Within PBE, In₃GaP₄ (P4̄3m, cubic) is found to have a Voigt–Reuss–Hill shear modulus of 34.84 GPa, a Young's modulus (Voigt–Reuss–Hill average) of 88.27 GPa, an elastic stiffness c11 of 94.21 GPa, an elastic stiffness c12 of 47.45 GPa and an elastic stiffness c44 of 45.53 GPa. Within PBE+D3(BJ), Zn₂SSe (R3m, rhombohedral) is found to have a Voigt–Reuss–Hill shear modulus of 29.81 GPa, a Young's modulus (Voigt–Reuss–Hill average) of 78.19 GPa, an elastic stiffness c11 of 116.7 GPa, an elastic stiffness c12 of 48.73 GPa and an elastic stiffness c13 of 41.39 GPa. Al₁₀P₈SbAs (Pm, monoclinic) was studied in PET-MAD-S 1.6+D3(BJ) (machine-learned potential), where its Voigt–Reuss–Hill shear modulus equals 43.59 GPa, its Young's modulus (Voigt–Reuss–Hill average) equals 109.9 GPa, its Poisson's ratio νH in the Hill approximation equals 0.261, its estimated Vickers hardness (empirical correlation) equals 6.582 GPa, its isotropic aggregate VP equals 6.943 km/s and its speed of sound (shear waves, polycrystal) equals 3.951 km/s. CdZn₂Te₃ (Imm2, orthorhombic) was studied in MACE-MPA-0 (machine-learned potential), where its Voigt–Reuss–Hill shear modulus equals 17.03 GPa and its Young's modulus (Voigt–Reuss–Hill average) equals 44.97 GPa. Within SevenNet-0 (machine-learned potential), Al₆P₃AsSb₂ (Pm, monoclinic) is found to have a Voigt–Reuss–Hill shear modulus of 27.67 GPa, a Young's modulus (Voigt–Reuss–Hill average) of 73.22 GPa, a Poisson's ratio νH in the Hill approximation of 0.323, an estimated Vickers hardness (empirical correlation) of 4.178 GPa, an isotropic aggregate VP of 5.631 km/s and a speed of sound (shear waves, polycrystal) of 2.879 km/s. Within Stillinger-Weber (force field), HgZnSeTe (P3m1) is found to have a Voigt–Reuss–Hill shear modulus of 19.10 GPa, a Young's modulus (Voigt–Reuss–Hill average) of 51.40 GPa, an elastic stiffness c11 of 76.04 GPa, an elastic stiffness c12 of 42.76 GPa, an elastic stiffness c13 of 42.51 GPa and an elastic stiffness c33 of 94.40 GPa. Mg₃HgO₄ (Cmmm, orthorhombic) was studied in MACE-MPA-0 (machine-learned potential), where its Voigt–Reuss–Hill shear modulus equals 50.70 GPa and its Young's modulus (Voigt–Reuss–Hill average) equals 135.1 GPa. Within PET-MAD-S 1.6 (machine-learned potential), AuInSe₂ (P3m1, trigonal) is found to have a Voigt–Reuss–Hill shear modulus of 10.41 GPa, a Young's modulus (Voigt–Reuss–Hill average) of 28.94 GPa, an elastic stiffness c11 of 88.64 GPa, an elastic stiffness c12 of 67.38 GPa, an elastic stiffness c13 of 14.82 GPa and an elastic stiffness c33 of 56.77 GPa. Hf₃ZrMo₈ (R3m, rhombohedral) was studied in PET-OMAD-S (machine-learned potential), where its Voigt–Reuss–Hill shear modulus equals 45.31 GPa, its Young's modulus (Voigt–Reuss–Hill average) equals 125.5 GPa, its elastic stiffness c11 equals 244.5 GPa, its elastic stiffness c12 equals 151.2 GPa, its elastic stiffness c13 equals 148.5 GPa and its elastic stiffness c33 equals 247.8 GPa. Experiment gives Ir (Fm-3m) a shear modulus of 214 GPa, a Young's modulus of 524 GPa (fcc), a C11 of 580 GPa (fcc, 298 K), a C12 of 249 GPa (fcc) and a C44 of 268.82 GPa (single crystal, 298 K). Within GFN1-xTB (tight binding), Ir is found to have a Voigt–Reuss–Hill shear modulus of 108.5 GPa, a Young's modulus (Voigt–Reuss–Hill average) of 277.7 GPa, an elastic stiffness c11 of 348.3 GPa, an elastic stiffness c12 of 141.7 GPa and an elastic stiffness c44 of 112.0 GPa. Within PBEsol, GeSi₂ (P3̄m1, trigonal) is found to have a Voigt–Reuss–Hill shear modulus of 58.90 GPa, a Young's modulus (Voigt–Reuss–Hill average) of 143.7 GPa, an elastic stiffness c11 of 172.2 GPa, an elastic stiffness c12 of 47.15 GPa and an elastic stiffness c13 of 37.66 GPa. As measured, Au (Fm-3m) has a shear modulus of 29 GPa, a Young's modulus of 78 GPa (fcc), a C11 of 190 GPa, a C12 of 162.8 GPa (A1, single crystal, 298 K, adiabatic), a C44 of 42 GPa (cubic, single crystal, 296.5 K) and a Poisson's ratio of 0.42. Au (Fm-3m) was studied in SevenNet-0 (machine-learned potential), where its Voigt–Reuss–Hill shear modulus equals 7.97 GPa, its Young's modulus (Voigt–Reuss–Hill average) equals 23.45 GPa, its elastic stiffness c11 equals 143.6 GPa, its elastic stiffness c12 equals 130.3 GPa, its elastic stiffness c44 equals 9.01 GPa and its Poisson's ratio νH in the Hill approximation equals 0.471.